DFT results

[B3LYP] kesterite CZTS, on the r2SCAN structure: computed minimum direct band gap = 1.57 eV
[HSEsol] olivine lithium nickel phosphate (remark: the highest of several in any direction): longitudinal-optical (LO) phonon frequency at the Brillouin zone center = 1208 1/cm
[B3LYP] scheelite YLF: second-order elastic constant C33 = 161 GPa, second-order elastic constant C44 = 40.6 GPa, second-order elastic constant C66 = 28.0 GPa [lab value: C33 = 156 GPa (ultrasonic), C44 = 40.9 GPa (single crystal), C66 = 17.7 GPa (tetragonal, single crystal, 298 K)]
[BLYP] Aurivillius-phase strontium bismuth niobate in #36: highest Γ-point phonon frequency including LO-TO splitting = 819 1/cm
[LAK] fct iron platinum: site-resolved spin magnetic moment of Fe = 3.42 μ_B, site-resolved spin magnetic moment of Pt = 0.51 μ_B [lab value: ordered moment = 2.8 μB (for Fe, by neutron diffraction, on a bulk sample)]
[HISS] Zn2PN3 in Cmc21, on the r2SCAN structure: computed minimum direct band gap = 5.88 eV
[AM05] galena (lead sulfide): second-order elastic constant C33 = 142 GPa, second-order elastic constant C44 = 20.3 GPa, second-order elastic constant C66 = 20.3 GPa [lab value: C44 = 24.8 GPa (galena, single crystal, 298 K)]
[PBE+D3] TbPO4 (terbium phosphate) in #141: ΔEf = -3.09 eV atom⁻¹ [lab value: formation enthalpy = -1969 kJ/mol (powder, 298.15 K, oxide-melt solution calorimetry)]